DFT results

compound; symmetry; case; observed; method; remark; result
Ge3SSeTe; Cm; +1.6% uniaxial deformation along [001]; -; PET-OMAD-S (machine-learned potential); -; "energy relative to the unstrained structure 0.555 meV atom⁻¹; applied uniaxial stress (σ > 0 for tension) 0.499 GPa"
ordered AgInSe0.5Te1.5; C2; (001) biaxial strain, ε = -2.4%; -; PET-MAD-S 1.6+D3(BJ) (machine-learned potential); -; volume per atom 31.3 Å³/atom
GeSb2Se4; -; sheet, +2% uniaxial strain in its plane, at right angles to a shortest lattice vector, other dimensions held; -; DFT-r2SCAN; doubtful: the gap is so narrow that the bands may be crossed or inverted; theoretical band gap 0.14 eV
InTe; P63/mmc; -0.8% uniaxial deformation along [11-20]; InTe (P63/mmc): band gap = 2.1 eV (film, 1 layer, scanning tunnelling spectroscopy); HSE06@PBE; -; theoretical band gap 0.71 eV
TaWCo6; P-6m2; +1.5% biaxial strain in the (11-20) plane; -; AM05; -; theoretical band gap 0.00 eV
AgCuS; Cmcm; under biaxial strain of +2.25% in the (100) plane, other dimensions fixed; -; PET-MAD-S 1.6 (machine-learned potential); -; "energy relative to the unstrained structure 5.144 meV atom⁻¹; mean biaxial stress (tension positive) 1.849 GPa"
Ga6NP5; C222; under biaxial strain of +2.4% in the (001) plane, other dimensions fixed; -; HSE06@PBE; -; theoretical minimum direct band gap 1.260 eV
ordered W0.5Mo0.5Se1.5Te0.5; P3m1; -3% uniaxial deformation along [1-100]; -; HSE06@PBE; -; theoretical minimum direct band gap 1.690 eV
SrTiO3; P4mm; -; SrTiO3 (Pm-3m): density = 5.122 g/cm³ (293 K); DFT-PBE; -; "density 4.946 g cm⁻³; mean nearest-neighbor separation 2.077 Å; lattice parameter along the a axis 3.932 Å; unit cell dimension c 3.984 Å; mean distance d_avg of the 12 nearest atoms from the Sr site 2.794 Å"
ordered ZnS0.5Te0.5; P-4m2; -; -; Stillinger-Weber (force field); -; bulk modulus K 89 GPa
VPtS4; P2/m; at 2 GPa; -; LDA (VWN); -; net magnetization 0.18 μB/atom
Be4CdS5; I-4m2; -; -; revPBE; -; theoretical minimum direct band gap 2.912 eV